Computed values

Within PET-OMAD-S (machine-learned potential), the (11-20) surface plane of SnMgN₂ (P3m1) (6.8 Å film) is found to have a γ_surf of 1.40 J/m2.
Neutral Va_Hf in Ti₂HfN₃ (I4/mmm) (30-atom cell) was studied in DFT-r2SCAN, where its density of electronic states g(E) within roughly 0.4 eV on either side of the Fermi level equals 0.324 states/eV per atom.
Neutral Sb_P (site 2 of 2) in In₃P₂Sb (P3m1) (24-atom cell) was studied in DFT-PBEsol, where its average outward relaxation of the first-neighbor shell around the defect equals 0.170 Å and its maximum host-atom displacement equals 0.181 Å.
Within r2SCAN+rVV10, N_O (site 2 of 3) in Ta₂O₅ (Cmmm) (20% N) is found to have a calculated E_LUMO − E_HOMO of 0.000 eV.
Within DFT (LDA), a 2D form of bulk Janus 3R-MoSSe (2 layers) (remark: doubtful) is found to have a conduction band minimum below the vacuum level of 4.02 eV.
Within DFT-PBEsol, Pd3RuPt2Si3 (Amm2) is found to have an enthalpy of formation of -0.65 eV/atom.
Within DFT-PBEsol, Ta2NbCN2 (Amm2) is found to have a density of electronic states g(E) within roughly 0.2 eV on either side of the Fermi level of 0.231 states/eV per atom.
Within DFT-PBE, ZrGe (Fm-3m) is found to have a density of electronic states g(E) within roughly 0.2 eV on either side of the Fermi level of 0.248 states/eV per atom and an avg. Fermi velocity v_F of 4.699 10⁵ m/s.
Within DFT-PBEsol, the (110) surface plane of NiIrGeSi (Pmm2) (6.8 Å film) is found to have a workfunction of 4.75 eV.
Within DFT-PBEsol, the (110) surface plane of zinc blende GaP (17.3 Å film) is found to have a valence band maximum below the vacuum level of 5.29 eV. In experiments on the (110) surface of GaP (F-43m), the ionisation energy is 6.01 eV ((110) face).
4H-SiC was studied in DFT (LDA), where its calculated largest gap near E_F equals 2.178 eV and its calculated E_LUMO − E_HOMO equals 2.178 eV. Measurements on it find a band gap of 3.28 eV (4H, p-type).
Within DFT-PBEsol, CuNi₃ (C2/m) is found to have a density of electronic states g(E) within roughly 0.4 eV on either side of the Fermi level of 1.251 states/eV per atom, a DOS spin polarization near E_F of -60.04 % and a maximum spin magnetic moment on a single atom of 0.669 Bohr magnetons.
The (110) surface plane of Ni₂Co₃Ru (Pmmm) (6.1 Å film) was studied in DFT-r2SCAN, where its total magnetic moment per atom equals 1.38 μB per atom.
Within HSE06@PBE, the (0001) surface plane of AlGaO₃ (R-3) (4.4 Å film) is found to have a valence band maximum below the vacuum level of 7.20 eV.
The (11-20) surface plane of Ca₄Sb₂Se (P-6m2) (5.0 Å film) was studied in DFT-HSE06, where its valence band maximum below the vacuum level equals 3.37 eV.
Within DFT (LDA), a sheet of ScGe2SbS5 (P3m1) (1 layer) (remark: doubtful) is found to have a conduction band minimum below the vacuum level of 5.79 eV.
Within DFT-PBE, Ti₃SeS₂ (P-6m2) is found to have a unit-cell parameter a of 3.318 Å and a lattice constant c of 9.850 Å.
Within PBE+D3(BJ), a 2D form of InAgI₄ (P2/m) (3 layers) is found to have an average nearest-neighbour interatomic distance of 2.940 Å, a vertical height h between the lowest and highest atoms of 16.98 Å and an average interlayer spacing of 6.728 Å.
inverse spinel TiMg₂O₄ (Imma) was studied in SCAN, where its calculated largest gap near E_F equals 3.054 eV and its calculated E_LUMO − E_HOMO equals 3.054 eV.
The (100) surface plane of tetragonal WO₃ (P4/ncc) (13.2 Å film) was studied in DFT-PBEsol, where its average nearest-neighbour interatomic distance equals 1.807 Å, its slab thickness d between the centres of the outermost atoms equals 13.27 Å and its closest atom–atom distance equals 1.715 Å.
SnGe₄Si₄C₃ (Cm) was studied in MACE-MPA-0 (machine-learned potential) (remark: doubtful: it relaxed to a cell whose proportions differ from the given one's by over 8%), where its volume per atom equals 16.6 Å³ per atom.
RuLaSr₂O₆ (R-3) was studied in DFT-PBEsol, where its maximum spin magnetic moment on a single atom equals 1.969 Bohr magnetons.
Within r2SCAN+rVV10, a 2D form of PtTe (R-3m) (1 layer) is found to have a density of electronic states g(E) within roughly 0.2 eV on either side of the Fermi level of 0.543 states/eV per atom.
Within HSE06@PBE, the (110) surface plane of ordered PbS₀.₅Se₀.₅ (P4/mmm) (6.0 Å film) is found to have a valence band maximum below the vacuum level of 4.63 eV.